DFT results

compound; space group; system; functional; remark; result; observed
Gd3As2Bi; P-3m1; -; DFT-HSE06; -; lowest q = 0 optical phonon frequency ν_opt (minus sign if imaginary) 72.12 cm-1; -
WTi₃N₄; Cmm2; -; DFT-PBEsol; -; B_0 310 GPa; -
RbAgS; P-6m2; -; DFT-r2SCAN; -; volume per atom 27.1 Å3/atom; -
LaSe₂; Immm; (010) biaxial strain, ε = +0.75%; DFT-r2SCAN; -; static ε_r 15.5; -
Pb₂SnSTe₂; P3̄m1; -; SCAN; doubtful: it includes the strain energy of another functional's geometry; formation enthalpy -0.40 eV per atom; -
Te₂As₂Se; C2/m; -; B1WC; -; calculated band gap E_g 0.91 eV; Te2As2Se (amorphous): optical gap 0.83 eV (298 K, photon energy where absorption coefficient is about 8 cm-1, optical transmission)
BeZn₂Te₃; P3m1; at 0.5 GPa; DFT-HSE06; -; volume per atom 26.5 Å3/atom; -
LaNi₂P₂; I4/mmm; (001) biaxial strain, ε = +1%; DFT-PBEsol; -; "ρ_ab (phonon-limited, 300 K) 30.68 uOhm cm; c-axis resistivity due to electron-phonon scattering at room temperature 18.22 uOhm cm; e-ph coupling constant 0.389; conduction-electron mean free path at room temperature 7.422 nm"; unstrained LaNi2P2 (I4/mmm): resistivity 152 μΩ cm (polycrystal, 300 K, four-probe ac)
BaCa₂Y; P4/mmm; -; DFT (LDA); -; "mean density of states in a window of roughly ±0.2 eV centred on E_F 1.417 states/eV per atom; mean Fermi velocity ⟨v_F⟩ 1.717 10⁵ m/s"; -
ScSb2Se2S2Br; C2/m; +1% uniaxial strain along [010]; HSE06+D3(BJ); without LO-TO splitting; highest Γ-point phonon frequency 305 cm-1; -
MgCd2BeS4; Pm; -; AM05+U+SOC; -; calculated band gap E_g 1.96 eV; -
BeTe; R3̄m; -; MACE-MPA-0+D3(BJ) (machine-learned potential); -; volume per atom 23.0 Å3/atom; -
LaLiAuAg; R3m; at the lattice parameters of LaPdAuAg; DFT-PBEsol; doubtful: two programs disagree under PBEsol; ρλ figure of merit for c-axis transport 22.86 10⁻¹⁶ Ω m²; -
TiPdNiSn; F-43m; -; DFT-r2SCAN; without LO-TO splitting; highest Γ-point phonon frequency 197 cm-1; -
BeCdSi₂As₄; I4̄; uniaxial [001] strain of -2.25%; DFT-HSE06; -; mean transverse normal strain 0.742 %; -
NiRhF₆; R3̄; (0001) biaxial strain, ε = +1.2%; sX-LDA; -; net magnetic moment μ 0.38 μB per atom; -
rhombohedral LaAlO3; R-3c; -1.2% uniaxial strain along [1-100]; DFT-PBEsol; -; "energy relative to the unstrained structure 0.609 meV per atom; stress along the uniaxial loading direction (positive for tension) -2.498 GPa"; -
BeAg₂SnTe₃Se; P1; -; DFT-r2SCAN; without LO-TO splitting; highest Γ-point phonon frequency 452 cm-1; -
MgHgZnSe3; P3m1; -3% biaxial strain in the (11-20) plane; PET-MAD-S 1.6 (machine-learned potential); -; lowest q = 0 optical phonon frequency ν_opt (minus sign if imaginary) 27.93 cm-1; -
Mg₃STe₂; Imm2; -; DFT-r2SCAN; -; volume per atom 29.6 Å3/atom; -
LaSn₂Ge₂; P3̄m1; -; r2SCAN+SOC; -; volume per atom 26.9 Å3/atom; -
Ba₃Ti₂Se₆; I4/mmm; at the lattice parameters of Ba₃Ti₂S₆; PBEsol+SOC; -; mean density of states in a window of roughly ±0.4 eV centred on E_F 0.568 states/eV per atom; -
AgCuAl2S4; I-42m; on the lattice of AgCuAl2Se4; DFT (LDA); -; calculated minimum direct band gap 0.564 eV; -
Sr2AlNbO6; I4/m; -; MS1; doubtful; volume per atom 11.9 Å3/atom; -